crystal	symmetry	system	theory	remark	top zone-centre optical mode [cm-1]	experiment
Zn3Sc2Os	P4/mmm	on the lattice of Mg3Sc2Os	SevenNet-0 (machine-learned potential)	without LO-TO splitting	191	-
Ti6Mn3TlSn2 intermetallic	#65	-	PBEsol	without LO-TO splitting	303	-
YBaCuFeO5	P4mm	-	PBEsol	not the ground state; without LO-TO splitting	588	YBaCuFeO5 (alloy, P4/mmm): highest zone-centre phonon 675 cm⁻¹ (300 K, Raman)
AsIn4PSb2	#38	-	HSE06	without LO-TO splitting	285	-
Sc4PAs3	Cmmm	+3% uniaxial strain along [010]	PET-OMat-S (machine-learned potential)	without LO-TO splitting	283	-
Ag3PS4	#215	-	PBEsol	without LO-TO splitting	465	-
AgBr2Cl4Fr2Sc	#139	-	r²SCAN	without LO-TO splitting	279	-
ZrPtPd2	P4/mmm	-	HSE06	without LO-TO splitting	196	-
potassium rhodium selenide KRhSe2	#164	in the KRhS2 lattice	HSE06	without LO-TO splitting	286	-
Rb2SeO2F4	I4/mmm	-	r2SCAN+D3(BJ)	without LO-TO splitting	882	-
TiPtRhZn intermetallic	#119	-	PBEsol	without LO-TO splitting	253	-
O4SiZn2	#122	external pressure of 9 GPa	r²SCAN	without LO-TO splitting	974	-
RhCu5 intermetallic	#65	-	PET-MAD-S 1.6 (machine-learned potential)	without LO-TO splitting	248	-
calcium gallium oxide Ca3GaO	#221	+0.8% (001) biaxial strain	HSE06	doubtful: the k-mesh, or the interpolation on it, may be too coarse; without LO-TO splitting	299	-
Mg2Ti2Au2AgZn	P-4m2	-	PBEsol	without LO-TO splitting	283	-
indium cobalt bismuth antimonide In4Co4BiSb3	#215	ε_[110] = +1%, uniaxial	r²SCAN	without LO-TO splitting	194	-
rubidium silver gold sulfide RbAg2AuS2	#12	+0.8% (010) biaxial strain	r²SCAN	without LO-TO splitting	346	-
CN4Si2	#41	+2.4% uniaxial deformation along [100], cell otherwise fixed	PBEsol	without LO-TO splitting	2284	-
Ge4SiSn5	#44	external pressure of 2 GPa	PBEsol	without LO-TO splitting	339	-
LaYCu2	Amm2	-	SevenNet-0 (machine-learned potential)	without LO-TO splitting	122	-
LiNbOsPb	F-43m	-	N12	without LO-TO splitting	407	-
AlBa2GaGe2Zn4	#38	-	PBEsol	without LO-TO splitting	284	-
ZrAgGa intermetallic	#216	-	PBEsol	without LO-TO splitting	208	-
V2CuS4	Imm2	at 20 GPa	MACE-MPA-0 (machine-learned potential)	without LO-TO splitting	449	-
Mo2IrNi intermetallic	#25	-	PET-OMat-S (machine-learned potential)	without LO-TO splitting	221	-
copper indium aluminum sulfide Cu2InAlS4	#121	in the Cu2GaAlS4 lattice	PBEsol	without LO-TO splitting	496	-
Cd6S3SeTe2	#5	applied [100]–[010] shear of +3.6%	PBEsol	without LO-TO splitting	266	-
F4Si	#217	-	r2SCAN+D3(BJ)	without LO-TO splitting	972	-
NbRu2Al intermetallic	#225	+0.5% (001) biaxial strain	PBEsol	without LO-TO splitting	307	-
calcium indium phosphide CaIn2P2	#166	-	r²SCAN	without LO-TO splitting	286	-
M'-GdO4Ta	-	-2% (001) biaxial strain	r²SCAN	without LO-TO splitting	825	-
Ba3BeN2O	#123	-	MACE-MPA-0 (machine-learned potential)	without LO-TO splitting	1208	-